intermetallic SrRh3Cu2 (P6/mmm)
functional: DFT-r2SCAN
volume per atom: 17 A^3/atom

alpha-MoCl3 (C2/m)
functional: r2SCAN+rVV10
volume per atom: 23 A^3/atom
measured: volume = 22.22 Å³/atom (diffraction)

TlAgF2 (Fm-3m)
functional: DFT-HSE06
volume per atom: 16 A^3/atom

CsCd4P3 (cesium cadmium phosphide) (P4/mmm)
functional: DFT-r2SCAN
volume per atom: 26 A^3/atom

intermetallic Ba6NiHgSn (Immm)
functional: DFT-r2SCAN
volume per atom: 42 A^3/atom

CaNi(CN)2 (R3m)
functional: r2SCAN+rVV10
volume per atom: 13 A^3/atom

KZn2PS (I4mm)
functional: DFT-r2SCAN
volume per atom: 22 A^3/atom

NdScN2 (neodymium scandium nitride) (R-3m)
functional: DFT-PBE
volume per atom: 14 A^3/atom